{"formula": "cubic silicon diarsenide", "xc": "SCAN", "V/N [Å3/atom]": 18, "expt.": "volume = 18.21 Å³/atom (diffraction)"}
{"formula": "defect chalcopyrite mercury gallium sulfide", "xc": "r²SCANh", "calculated smallest direct band-gap energy Eg,dir [eV]": 2.68, "expt.": "smallest direct gap = 2.84 eV"}
{"formula": "osmium", "sg": "P6_3/mmc, No. 194", "xc": "SCAN", "longitudinal sound velocity [km/s]": 6.13, "transverse elastic wave velocity [km/s]": 3.61, "Debye temperature θD [K]": 498, "expt.": "longitudinal speed of sound = 5750 m/s, or 5.75 km/s (polycrystal, 293 K), transverse speed of sound = 3340 m/s (hcp), Debye temperature = 500 K (low-temperature value)"}
{"formula": "C15 TaCo2", "sg": "Fd-3m, No. 227", "xc": "DFT (PBE)", "E_form [eV atom⁻¹]": -0.2}
{"formula": "cubic boron monoarsenide", "xc": "DFT (PBEsol)", "a-axis length [Å]": 4.768, "expt.": "a = 4.78 Å (zincblende, 298 K)"}
{"formula": "nickelous sulfate", "sg": "Cmcm, No. 63", "xc": "vdW-DF2", "a-axis length [Å]": 5.276, "b [Å]": 8.041, "lattice parameter c [Å]": 6.517, "expt.": "a = 5.155, b = 7.842, c = 6.338 Å (diffraction, on the paper's own axes)"}
{"formula": "hexagonal chromium(I) hydride", "xc": "BEEF-vdW", "E_form [eV atom⁻¹]": 0.1, "expt.": "formation enthalpy = -6 kJ/mol, or -0.031 eV/atom (298 to 423 K)"}
{"formula": "zinc-blende ZnTe", "xc": "PBE0", "a-axis length [Å]": 6.143, "expt.": "a = 6.08 Å (zincblende (B3))"}
{"formula": "double perovskite Ba2EuSbO6", "xc": "DFT (LDA)", "V/N [Å3/atom]": 15, "expt.": "volume = 15.29 Å³/atom (diffraction)"}
{"formula": "ScNi", "sg": "Pm-3m, No. 221", "xc": "PBE+D3", "E_form [eV atom⁻¹]": -0.5, "expt.": "formation enthalpy = -89.3 kJ/mol (give or take 0.024, by direct synthesis calorimetry)"}
{"formula": "antifluorite dimagnesium stannide", "sg": "Fm-3m, No. 225", "xc": "DFT (r2SCAN)", "aggregate shear modulus [GPa]": 36.7, "isotropic Young's modulus [GPa]": 87.3, "ν (polycrystalline)": 0.190, "elastic constant C11 [GPa]": 89.4, "elastic constant C12 [GPa]": 25.7, "elastic constant C13 [GPa]": 25.7, "expt.": "shear modulus = 34.2 GPa (Voigt average from measured stiffnesses), C11 = 82.4 GPa, C12 = 20.8 GPa"}
{"formula": "permingeatite (Cu3SbSe4)", "xc": "rev-vdW-DF2", "V/N [Å3/atom]": 23, "expt.": "volume = 22.59 Å³/atom (diffraction)"}
{"formula": "antifluorite dimagnesium plumbide", "xc": "rev-vdW-DF2", "compression modulus [GPa]": 36, "expt.": "bulk modulus = 38.6 GPa"}
{"formula": "zinc-blende gallium monoarsenide", "sg": "F-43m, No. 216", "xc": "PBE0", "calculated energy gap [eV]": 1.9, "expt.": "band gap = 1.42 eV (zincblende, 298 K)"}
{"formula": "RbTiO(AsO4)", "sg": "Pna21", "xc": "BLYP", "V/N [Å3/atom]": 16, "expt.": "volume = 14.78 Å³/atom (10 K, diffraction)"}
{"formula": "NdB6", "sg": "Pm-3m", "xc": "RPBE", "aggregate shear modulus [GPa]": 104, "isotropic Young's modulus [GPa]": 258, "ν (polycrystalline)": 0.243, "elastic constant C11 [GPa]": 444, "elastic constant C12 [GPa]": 29.5, "elastic constant C13 [GPa]": 29.5, "expt.": "C11 = 469 GPa (single crystal, 200 K, ultrasonic), C12 = 73 GPa (single crystal, 200 K, ultrasonic)"}
{"formula": "Na2CdGe2S6", "sg": "Cc, No. 9", "case": "r2SCAN-optimized structure", "xc": "hybrid DFT (HSE06)", "calculated smallest direct band-gap energy Eg,dir [eV]": 3.43}
{"formula": "yttrium tritelluride", "sg": "Cmcm, No. 63", "xc": "r²SCANh", "V/N [Å3/atom]": 31}
{"formula": "half-Heusler GdPdBi", "xc": "r²SCAN+rVV10, corrected for spin-orbit coupling", "calculated energy gap [eV]": 0.1, "expt.": "band gap = 0.08 eV (polycrystal, Arrhenius slope of high-temperature resistivity)"}
{"formula": "Ba5In4Te4S7", "sg": "Imm2, No. 44", "xc": "r²SCAN+rVV10", "a-axis length [Å]": 4.391, "b [Å]": 39.104, "lattice parameter c [Å]": 7.361, "expt.": "a = 4.376, b = 39.11, c = 7.345 Å (293 K, diffraction, on the paper's own axes)"}
{"formula": "BaV2O5(SeO3)", "sg": "Pnma", "xc": "revPBE", "remark": "it relaxed far from the starting structure", "V/N [Å3/atom]": 18, "expt.": "volume = 14.02 Å³/atom (296 K, diffraction)"}
{"formula": "rutile chromium(IV) oxide", "xc": "B3LYP", "V/N [Å3/atom]": 10, "expt.": "volume = 9.50 Å³/atom (diffraction)"}
{"formula": "magnesium dibromide", "sg": "P-3m1, No. 164", "xc": "rVV10", "calculated smallest direct band-gap energy Eg,dir [eV]": 3.83, "expt.": "band gap = 8.2 eV"}
{"formula": "1T-titanium(IV) selenide", "xc": "B3LYP", "remark": "it relaxed far from the starting structure", "calculated energy gap [eV]": 0.7, "expt.": "band gap = 0.08 eV (1T, normal state (1x1x1), 300 K, ARPES)"}
{"formula": "perovskite neodymium scandium oxide", "xc": "B3LYP", "V/N [Å3/atom]": 13, "expt.": "volume = 12.91 Å³/atom (diffraction)"}
{"formula": "NiTa2O6", "sg": "P42/mnm", "xc": "vdW-DF-cx", "Ni spin moment [μ_B]": 1.52, "expt.": "ordered moment = 1.93 μB (for Ni, at 2 K, by neutron diffraction, on a powder)"}
{"formula": "vacancy-ordered double perovskite cesium hexaiodotellurate(IV)", "case": "after r2SCAN+rVV10 structural relaxation", "xc": "LAK", "calculated smallest direct band-gap energy Eg,dir [eV]": 1.77}
{"formula": "barium hexaferrite (BaM)", "xc": "HSE06+D3", "remark": "D3 may have made this false", "calculated energy gap [eV]": 2.7}
{"formula": "strontium diazide", "sg": "Fddd, No. 70", "xc": "r²SCANh", "calculated smallest direct band-gap energy Eg,dir [eV]": 4.93}
{"formula": "NaYTe4O10", "sg": "P4_2/nbc, No. 133", "xc": "vdW-DF-cx", "E_form [eV atom⁻¹]": -1.6}
{"formula": "aragonite calcium carbonate", "sg": "Pnma, No. 62", "xc": "revPBE+D3", "remark": "of the electrons alone, at long wavelengths", "refr. index": 1.69, "birefringence": 0.177, "expt.": "refractive index = 1.632 (aragonite, at 589 nm, mean over directions), size of the birefringence = 0.155 (aragonite, at 589 nm, biaxial, gamma minus alpha)"}
{"formula": "Heusler Co2MnSi", "sg": "Fm-3m", "xc": "DFT (PBEsol)", "a-axis length [Å]": 5.560, "expt.": "a = 5.654 Å (bulk)"}